Within Stillinger-Weber (force field), Cd3HgS2Se2 in Pmm2 is found to have a volume per atom of 26.3 Å3/atom.

Within PET-OMat-S (machine-learned potential), AlGa2P3O12 in C2 is found to have a volume per atom of 13.6 Å3/atom.

ordered Ba0.8Ca0.2O in I4/mmm ((100) in-plane biaxial strain of -0.8%) was studied in PET-OMat-S+D3(BJ) (machine-learned potential), where its volume per atom equals 20.1 Å3/atom.

ordered Mg0.5Cd0.5Te in I-42d (+2% strain applied along the [001] axis) was studied in DFT-PBE, where its volume per atom equals 35.5 Å3/atom.

Within PET-OMat-S (machine-learned potential), MnS in P63/mmc is found to have a volume per atom of 15.1 Å3/atom. Experiment gives MnS (F-43m) a volume of 21.95 Å³/atom (diffraction).

SrCa3Zn2N4 in Amm2 (+1.5% biaxial strain in the (001) plane) was studied in DFT-r2SCAN, where its volume per atom equals 17.3 Å3/atom.

CaCr2PAs in P3m1 (at p = 4 GPa) was studied in DFT-PBE, where its volume per atom equals 18.0 Å3/atom.

Sn5C7Si4 in P3m1 was studied in PET-OMAD-S (machine-learned potential), where its volume per atom equals 14.6 Å3/atom.

Within SevenNet-l3i5 (machine-learned potential), MoN in P63/mmc is found to have a volume per atom of 10.2 Å3/atom. In experiments on MoN (P63mc), the volume is 10.01 Å³/atom (diffraction).

Within DFT-PBEsol, ordered Sn0.25Si0.75C in Amm2 (-0.8% strain applied along the [100] axis) is found to have a volume per atom of 11.6 Å3/atom.

InLiO in P4/mmm was studied in MACE-MPA-0 (machine-learned potential), where its volume per atom equals 13.6 Å3/atom.

Within SevenNet-l3i5 (machine-learned potential), wurtzite AlN (-3% strain applied along the [11-20] axis) is found to have a volume per atom of 10.5 Å3/atom. Measurements on unstrained AlN (P63mc) find a volume of 10.43 Å³/atom (diffraction).

Os in P63/mmc (at 7.5 GPa) was studied in MACE-MPA-0 (machine-learned potential), where its volume per atom equals 14.0 Å3/atom. Experimentally, Os (P63/mmc) at ambient pressure has a volume of 13.99 Å³/atom (diffraction).

Within DFT-r2SCAN, ordered Cd0.75Zn0.25Se in Pmc21 is found to have a volume per atom of 27.2 Å3/atom.

ordered Cd0.5Zn0.5O in P3m1 was studied in DFT-PBEsol, where its volume per atom equals 13.9 Å3/atom.

Within PET-OMat-S (machine-learned potential), PtPd2Ni5Si8 in Pm (-1.5% biaxial strain in the (100) plane) is found to have a volume per atom of 13.1 Å3/atom.

InGa3Se2S2 in P3m1 (at p = 3 GPa) was studied in SevenNet-0+D3(BJ) (machine-learned potential), where its volume per atom equals 22.6 Å3/atom.

Pb2FeBiO6 in P4/mmm was studied in RPBE, where its volume per atom equals 14.7 Å3/atom.

Within DFT-r2SCAN, cubic RbCdF3 in Pm-3m is found to have a volume per atom of 17.2 Å3/atom.

Within PET-MAD-S 1.6 (machine-learned potential), SrTaNb2O6 in Amm2 ((100) in-plane biaxial strain of -1%) is found to have a volume per atom of 12.5 Å3/atom.

Within PBE+D3(BJ), AlB3As4 in Imm2 is found to have a volume per atom of 19.0 Å3/atom.

Within DFT-PBEsol, Ag2V3S6Te in P-62m (-2.4% strain applied along the [1-100] axis) is found to have a volume per atom of 16.7 Å3/atom. Experiment gives unstrained Ag2V3S6Te (P-62m) a volume of 17.74 Å³/atom (293 K, diffraction).

Within PET-OMat-S (machine-learned potential), Na3SbS4 in I-43m is found to have a volume per atom of 23.8 Å3/atom. When Na3SbS4 (P-421c) is measured, the volume is 23.39 Å³/atom (diffraction).

Within DFT-r2SCAN, BAlN2 in P3m1 is found to have a volume per atom of 8.2 Å3/atom.